Calculated properties

DFT (r2SCAN) run on hexagonal FeOs3Th2 (P6_3/mmc) finished: computed energy band gap = 0.00 eV
DFT-PBE run on cubic Al2MnTc (Fm-3m) finished: mass density = 6.19 g/cm³, E_compound − E_competing phases = 70 meV atom⁻¹, cohesive energy (E_coh) = 4.71 eV per atom, total density of states (TDOS) at EF = 0.52 per eV per atom
DFT (r2SCAN) run on tetragonal NaO2V (I4_1/a) finished: mass density = 4.31 g/cm³, cohesive energy (E_coh) = 5.23 eV per atom
DFT (r2SCAN) run on EuMgTcH6 (F-43m) finished: largest local moment = 6.34 Bohr magnetons, spontaneous magnetization = 0.79 T, unsigned degree of spin polarisation at EF = 100 %, magnetic energy difference ΔE = E_other − EFM (lowest-energy other order) = 26 meV per magnetic atom
r2SCAN+rVV10 run on triclinic I10Lu6Pt (P-1) finished: formation energy per atom = -1.40 eV per atom
r2SCAN+U run on tetragonal FeO4Ru (I4_1md) finished: mass density = 5.81 g/cm³, E_compound − E_competing phases = -15 meV atom⁻¹
DFT-PBE run on orthorhombic BrS2ScSn (Pnma) finished: formation energy per atom = -1.29 eV per atom
DFT (r2SCAN) run on L12 In3Y finished: mass density = 7.33 g/cm³, cohesive energy (E_coh) = 3.36 eV per atom, total density of states (TDOS) at EF = 0.49 per eV per atom
r2SCAN+D4 run on monoclinic H2IS2Y (P2_1/m) finished: total magnetic moment per atom = 0.00 μ_B/atom
DFT (r2SCAN) run on cubic K6Na2OSe (Fm-3m) finished: total magnetic moment per atom = 0.00 μ_B/atom
r2SCAN+rVV10 run on tetragonal BrCu2GaS2 (I-4m2) finished: total magnetic moment per atom = 0.00 μ_B/atom
hybrid DFT (HSE06) run on Cs2LiScSb2 (P-4m2) finished: computed minimum direct energy gap = 2.09 eV
r2SCAN+rVV10 run on orthorhombic BaSn (Cmcm) finished: mass density = 5.43 g/cm³, E_compound − E_competing phases = -54 meV atom⁻¹, cohesive energy (E_coh) = 3.72 eV per atom, total density of states (TDOS) at EF = 0.26 per eV per atom
vdW-DF-cx run on tetragonal BiCaK (P4/nmm) finished: cell volume per atom = 39.8 Å³ per atom
r2SCAN+U run on orthorhombic Ba3FeO5Sr (Cmcm) finished: largest local moment = 3.36 Bohr magnetons, spontaneous magnetization = 0.00 T, magnetic energy difference ΔE = E_other − EFM (lowest-energy other order) = -71 meV per magnetic atom
DFT-PBE run on tetragonal Al8Mn4Y (I4/mmm) finished: total magnetic moment per atom = 0.00 μ_B/atom
DFT (r2SCAN) run on rhombohedral Al9Mg3Zr4 (R3m), ISPIN = 1 finished: mass density = 3.93 g/cm³, cohesive energy (E_coh) = 4.19 eV per atom, total density of states (TDOS) at EF = 0.24 per eV per atom
r2SCAN+rVV10 fit to orders, mean field run on hexagonal cesium vanadium trichloride (CsVCl3) (P6_3/mmc), transition: Néel finished: MFA antiferromagnetic transition temperature T_N by energy-mapping analysis = 696 K
DFT (r2SCAN) run on monoclinic Ba4Fe4O11 (C2/m) finished: mass density = 5.93 g/cm³, cohesive energy (E_coh) = 5.30 eV per atom
DFT-PBE run on trigonal ordered K1.5Na0.5BeF4 (P-3m1) finished: cell volume per atom = 14.8 Å³ per atom
DFT (r2SCAN) run on orthorhombic BiBr3I (F222) finished: total magnetic moment per atom = 0.00 μ_B/atom
an independent-particle absorption spectrum (r2SCAN, shifted to HSE06's gap) run on orthorhombic CsF6IrMg (Imma), gap: HSE06, wavelength: 589, thickness: 500 finished: computed blueshift of the optical absorption onset from the electronic band gap = 0.24 eV, spread of the absorption onset energy E_onset between polarisations = 0.99 eV, absorption coefficient at 589 nm = 0.00 per μm, maximum theoretical power conversion efficiency (PCE) of a solar absorber layer 500 nm thick = 0.0 %, refractive index at 589 nm = 1.59, optical anisotropy Δn (589 nm) = 0.081
DFT-PBE run on Fe7Co5Ga4 (P-43m) finished: cell volume per atom = 11.7 Å³ per atom
r2SCAN+U run on Li2VSiO5 (P4/nmm) finished: largest local moment = 0.71 Bohr magnetons, spontaneous magnetization = 0.00 T, magnetic energy difference ΔE = E_other − EFM (lowest-energy other order) = -1 meV per magnetic atom [observed: ordered moment 0.63 μB (for V, at 1.44 K, by neutron diffraction, on a powder)]
r2SCAN+U+rVV10 run on orthorhombic manganese uranate (MnUO4) (Imma) finished: computed minimum direct energy gap = 0.70 eV
DFT (r2SCAN) run on RbFeVS4 (I-4) finished: formation energy per atom = -1.02 eV per atom
DFT-PBEsol run on CsBaAs2P5 (P21) finished: total magnetic moment per atom = 0.00 μ_B/atom
r2SCAN+rVV10 run on monoclinic tetraphosphorus hexasulfide (P4S6) (P2_1/m) finished: first-step mass loss due to S release = 20.3 %
DFT (r2SCAN) run on orthorhombic EuO3Se (Ama2) finished: formation energy per atom = -1.98 eV per atom
r2SCAN+rVV10 run on GePN3 (C2/c) finished: formation energy per atom = -0.32 eV per atom
r2SCAN+rVV10 run on triclinic ClRe3S2Te2 (P-1) finished: cell volume per atom = 24.1 Å³ per atom
r2SCAN+rVV10 run on CsPt (P63/mmc) finished: mass density = 7.65 g/cm³, cohesive energy (E_coh) = 3.49 eV per atom, total density of states (TDOS) at EF = 0.47 per eV per atom